| Formula | Space group | System | Method | Result | measured |
|---|---|---|---|---|---|
| Pb5SnS4Se2 | P-3m1 | -1.2% biaxial strain in the (11-20) plane | HSE06 | calculated smallest direct gap 0.554 eV | - |
| GaAl<sub>2</sub>N<sub>3</sub> | #9 | - | PBEsol | lowest optical phonon at the zone centre (negative if imaginary) 166.5 cm⁻¹; mean electronic relative permittivity 5.013; long-wavelength refractive index (mean over directions) 2.239 | GaAl2N3 (alloy, P63mc): refractive index = 2.211 (film, along c, prism coupling at 632.8 nm) |